We ran PBE0 on Cd4 I3 P2 (#61) (on the r2SCAN+rVV10 structure) and found that its calculated min. direct gap is 3.04 eV. When Bi1 Cu3 S3 (#19) is calculated with HSE06, the calculated min. direct gap is 1.83 eV. As measured, Bi1 Cu3 S3 (P212121) has a smallest direct gap of 1.18 eV (film, 80 K, optical absorption onset). We ran B3LYP on half-Heusler LiCdP (#216) and found that its calculated min. direct gap is 1.53 eV. As measured, it has a band gap of 1.3 eV (half-Heusler). When karrooite (MgTi2O5) (#63) (on the r2SCAN structure) is calculated with mTASK, the calculated min. direct gap is 3.97 eV. Experimentally, MgTi2O5 (Cmcm) has a band gap of 3.4 eV (pseudobrookite). When NaIn(TeO3)2 (Pbca) (on the r2SCAN structure) is calculated with G0W0 from r2SCAN, plus r2SCAN's shift by spin-orbit coupling, the calculated min. direct gap is 5.07 eV. We ran HSE06 on B2 CsCl (on the r2SCAN+rVV10 structure) and found that its calculated min. direct gap is 6.66 eV. As measured, CsCl (Pm-3m) has a band gap of 8.3 eV. When Ba3 Er2 P4 S16 (#60) is calculated with r2SCAN0 (remark: 4f levels left out), the calculated min. direct gap is 4.42 eV. When P2 Se5 (#14) is calculated with AM05, the calculated min. direct gap is 1.38 eV. We ran HSEsol on NaCl-type NaBr and found that its calculated min. direct gap is 5.31 eV. Experiment gives it an optical gap of 6.7 eV (lowest absorption peak). When Ba3 Bi2 O9 Te1 (#165) is calculated with HSEsol, the calculated min. direct gap is 3.15 eV. When Bi1 Nb1 O4 (#52) is calculated with r2SCANh, the calculated min. direct gap is 4.37 eV. In the lab, Bi1 Nb1 O4 (P-1) shows a band gap of 3.36 eV (powder, diffuse reflectance). When RbPSe6 (Pca21) (on the r2SCAN+rVV10 structure) is calculated with DD-RSH-CAM with spin-orbit coupling, the calculated min. direct gap is 3.04 eV. We ran LAK on neighborite (NaMgF3) and found that its calculated min. direct gap is 8.05 eV. We ran vdW-DF3-opt2 on Tm2S3 (Ia-3) (remark: 4f levels left out) and found that its calculated min. direct gap is 2.15 eV. We ran PBEsol on skutterudite CeRu4Sb12 and found that its calculated min. direct gap is 0.18 eV. Experimentally, CeRu4Sb12 (Im-3) has an optical gap of 0.05 eV (filled skutterudite, zero gap from resistivity, optical). When Cu2ZnSnS4 (I-4) (on the r2SCAN structure) is calculated with PBE0, the calculated min. direct gap is 1.96 eV. When Li2 O6 Te1 W1 (#14) (on the r2SCAN structure) is calculated with HISS, the calculated min. direct gap is 5.56 eV. We ran rev-vdW-DF2 on CsGeB3O7 (Pna21) and found that its calculated min. direct gap is 4.63 eV. In experiments on it, the band gap is 5.76 eV. We ran B3LYP on K2Mn(SO4)2·2H2O (#2) (on the r2SCAN+U structure) and found that its calculated min. direct gap is 6.07 eV. When B3 Ba6 Bi1 S12 (#14) is calculated with rev-vdW-DF2, the calculated min. direct gap is 2.46 eV. When ZnIn2Te4 (I-4) is calculated with r2SCAN+rVV10, the calculated min. direct gap is 1.37 eV. As measured, it has a smallest direct gap of 1.87 eV (reflectivity). When Cl3 Sc1 (#148) is calculated with rev-vdW-DF2, the calculated min. direct gap is 3.76 eV. We ran PBE0 on Ga4 Ge1 Pb4 S12 (#114) (on the r2SCAN structure) and found that its calculated min. direct gap is 3.89 eV. In the lab, it shows a band gap of 2.35 eV (optical spectrum). We ran HSE06 on zircon-type YAsO4 (on the r2SCAN structure) and found that its calculated min. direct gap is 6.11 eV.